DFT results

With HSE06+D3, we obtain for HgCdZn(SH)S2Cl [P21/m] a calculated bandgap energy of 2.47 eV.

With HSE06, we obtain for SnTe8 [P3121] a calculated bandgap energy of 0.00 eV.

With r2SCAN, we obtain for palladium phosphide sulfide (PdPS) [Pbcn] a calculated bandgap energy of 1.18 eV. In experiments on PdPS (Pbcn), the band gap is 1.4 eV (single crystal, 300 to 450 K, thermal gap, twice the activation energy, resistivity vs temperature).

With r2SCAN+rVV10, we obtain for PdSeS [P21] a calculated bandgap energy of 0.64 eV. Experimentally, PdSeS (alloy, Pbca) has a band gap of 0.65 eV.

With HSE06, we obtain for Na3In2AlTe6 [I-42d] a calculated bandgap energy of 2.38 eV.

Calculations on Na2GaIO6 [P21/c] with HSEsol yield a calculated bandgap energy of 3.02 eV.

With r2SCAN, we obtain for BaNi7Al8 [R3m] (no spin) a calculated bandgap energy of 0.00 eV.

With r2SCAN, we obtain for Zr3Sn2C2 [P-3m1] a calculated bandgap energy of 0.00 eV.

With HSE06+D3, we obtain for NbSCl [P-3m1] a calculated bandgap energy of 0.72 eV.

With r2SCAN+rVV10, we obtain for Ag3BiF6 [P21/c] a calculated bandgap energy of 2.62 eV.

With HSE06, we obtain for Gd8MnTa7O32 [C2] a calculated bandgap energy of 2.17 eV.

With HSE06, we obtain for Ba2Sr4Cd3Mo3O18 [P-3] a calculated bandgap energy of 3.78 eV.

Calculations on V5B12 [P6/mmm] with r2SCAN yield a calculated bandgap energy of 0.00 eV.

With r2SCAN, we obtain for ordered Mg0.5Hg0.5Se0.5S0.5 [R3m] a calculated bandgap energy of 0.76 eV.

Calculations on WRe3ON7H4 [Pm] with HSE06 yield a calculated bandgap energy of 0.85 eV.

Calculations on Gd8V7O24 [P-1] with HSE06 yield a calculated bandgap energy of 1.66 eV.